Calculations on Fe2CoPd (P4/mmm, no. 123) with PBEsol yield an elastic constant C11 of 303.9 GPa, an elastic constant C12 of 99.40 GPa, an elastic constant C13 of 167.7 GPa, an elastic constant C33 of 265.3 GPa and an elastic constant C44 of 106.4 GPa.
Calculations on β-sodium thioantimonate with PBE (remark: doubtful: the cell is unstable against strain in DFT) yield an elastic constant C11 of 38.80 GPa, an elastic constant C12 of 12.54 GPa, an elastic constant C44 of -1.37 GPa, a shear modulus (Hill average) of 9.10 GPa, a Young's modulus (Hill average) of 23.93 GPa and a Poisson's ratio (Hill average) of 0.315.
With SevenNet-l3i5 (machine-learned potential), we obtain for Te5S3 (Pm-3m, no. 221) an elastic constant C11 of 65.46 GPa, an elastic constant C12 of 80.00 GPa, an elastic constant C44 of 5.05 GPa and a highest zone-centre vibration of the computed cell of 149.0 cm⁻¹.
Calculations on VAg3 (Pm-3m, no. 221) with PBE yield an elastic constant C11 of 111.2 GPa, an elastic constant C12 of 85.11 GPa, an elastic constant C44 of 46.48 GPa, a Poisson's ratio (Hill average) of 0.364, a longitudinal speed of sound in a polycrystal of 3.856 km/s and a transverse speed of sound in a polycrystal of 1.783 km/s.
Experimentally, FeCoNi (alloy, Fm-3m) has a Poisson's ratio of 0.34 (isotropic average from single-crystal sound velocities). With PBE, we obtain for FeCoNi (I4mm, no. 107) an elastic constant C11 of 303.0 GPa, an elastic constant C12 of 116.3 GPa, an elastic constant C13 of 140.9 GPa, an elastic constant C33 of 253.3 GPa, an elastic constant C44 of 90.71 GPa and a Poisson's ratio (Hill average) of 0.351.
With MEAM (force field), we obtain for Mn2CoNi (P4/mmm, no. 123) (remark: doubtful: it relaxed to a cell whose proportions differ from the given one's by over 8%) an elastic constant C11 of 110.0 GPa, an elastic constant C12 of 225.7 GPa, an elastic constant C13 of 156.0 GPa, an elastic constant C33 of 216.2 GPa and an elastic constant C44 of 88.76 GPa.
In the lab, Ni (Fm-3m) shows an ordered moment of 0.62 μB (for Ni, neutron scattering). Calculations on nickel (Ni) (Im-3m, no. 229) with r²SCAN yield an elastic constant C11 of 159.9 GPa, an elastic constant C12 of 243.8 GPa, an elastic constant C44 of 172.7 GPa and a largest spin moment on one atom of 0.625 μB.
With EAM (force field), we obtain for CoAl2 (I4/mmm, no. 139) (remark: doubtful: it relaxed to a cell whose proportions differ from the given one's by over 8%) an elastic constant C11 of 41.93 GPa, an elastic constant C12 of 81.02 GPa, an elastic constant C13 of 66.77 GPa, an elastic constant C33 of 152.9 GPa and an elastic constant C44 of 35.65 GPa.
With SevenNet-l3i5+D3(BJ) (machine-learned potential), we obtain for LaScNb2O8 (I-4, no. 82) an elastic constant C11 of 210.4 GPa, an elastic constant C12 of 134.0 GPa, an elastic constant C13 of 85.87 GPa, an elastic constant C33 of 179.6 GPa and an elastic constant C44 of 22.53 GPa.
With PBE, we obtain for TiVO4 (I-4m2, no. 119) (remark: doubtful: the cell is unstable against strain in DFT) an elastic constant C11 of 215.6 GPa, an elastic constant C12 of 270.0 GPa, an elastic constant C13 of 137.2 GPa, an elastic constant C33 of 166.1 GPa and an elastic constant C44 of 47.32 GPa.
Calculations on SrHfSb6 (P4/mmm, no. 123) with PET-OMat-S (machine-learned potential) yield an elastic constant C11 of 66.94 GPa, an elastic constant C12 of 54.67 GPa, an elastic constant C13 of 45.25 GPa, an elastic constant C33 of 70.56 GPa, an elastic constant C44 of 12.90 GPa and a highest zone-centre vibration of the computed cell of 114.6 cm⁻¹.
Calculations on Ag3ClF2 (I4/mmm, no. 139) with PBEsol (remark: doubtful: the cell is unstable against strain in DFT) yield an elastic constant C11 of 58.04 GPa, an elastic constant C12 of 59.22 GPa, an elastic constant C13 of 56.72 GPa, an elastic constant C33 of 134.4 GPa and an elastic constant C44 of -12.02 GPa.
With MACE-MPA-0+D3(BJ) (machine-learned potential), we obtain for Ta2W2O11 (R-3m) an elastic constant C11 of 132.8 GPa, an elastic constant C12 of 72.38 GPa, an elastic constant C13 of 25.60 GPa, an elastic constant C33 of 32.47 GPa, an elastic constant C44 of 0.01 GPa and a highest zone-centre vibration of the computed cell of 989.0 cm⁻¹.
With PET-OMat-S (machine-learned potential), we obtain for AgBS2 (I-42d, no. 122) an elastic constant C11 of 135.2 GPa, an elastic constant C12 of 78.65 GPa, an elastic constant C13 of 74.31 GPa, an elastic constant C33 of 107.0 GPa and an elastic constant C44 of -51.66 GPa.
Calculations on CoCuAl (F-43m, no. 216) with PBE (remark: doubtful) yield an elastic constant C11 of 116.1 GPa, a Poisson's ratio (Hill average) of 0.484, a longitudinal speed of sound in a polycrystal of 4.450 km/s and an elastic Debye temperature of 109.4 K.
Calculations on PbSnTe3 (R3m, no. 160) with PET-OMAD-S (machine-learned potential) yield an elastic constant C11 of 51.81 GPa, an elastic constant C12 of 35.72 GPa, an elastic constant C13 of 35.69 GPa, an elastic constant C33 of 69.22 GPa and an elastic constant C44 of 2.83 GPa.